| Formula | Space group | System | Functional | Result | measured |
|---|---|---|---|---|---|
| orthorhombic InAl₄N₅ | Imm2, No. 44 | - | LAK | ΔHf -1.26 eV atom⁻¹ | - |
| hexagonal lead cyanamide | P6₃/mmc, No. 194 | - | vdW-DF-cx | calculated energy gap 0.71 eV | - |
| HgTl2PbBr4 | C2/m | - | PBEsol | calculated smallest valence-to-conduction band gap at the same k-point 1.877 eV | - |
| orthorhombic Nb₁₅V | Cmmm, No. 65 | under +4.5% shear between [001] and [100] | GFN1-xTB (tight binding) | energy difference ΔE with respect to the unstrained lattice 5.333 meV per atom; τ_shear 2.274 GPa | - |
| HfSnSe4 | P-3m1 | - | r²SCAN+D3(BJ) | cell parameter a 3.785 angstrom; c 12.45 angstrom; density 6.594 g cm⁻³; mean nearest-neighbour distance 2.686 angstrom; distance from tin to the closest atom in its first coordination shell 2.701 angstrom; maximum first-shell bond length around tin 2.701 angstrom | - |
| cubic manganese hexafluorotitanate | Fm-3m, No. 225 | (111) plane strained biaxially by -1% | PBEsol | cell volume per atom 15.3 Å³/atom | - |
| L21 MnCo₂Ge | - | (111) plane strained biaxially by +1% | LDA | net magnetic moment μ 1.25 μ_B/atom | unstrained MnCo2Ge (Fm-3m): saturation moment per atom = 1.278 μB (saturation magnetisation) |
| InGa6P7 | I-4m2 | - | r2SCAN | hole effective mass (harmonic mean over directions) 0.247 m_0 | - |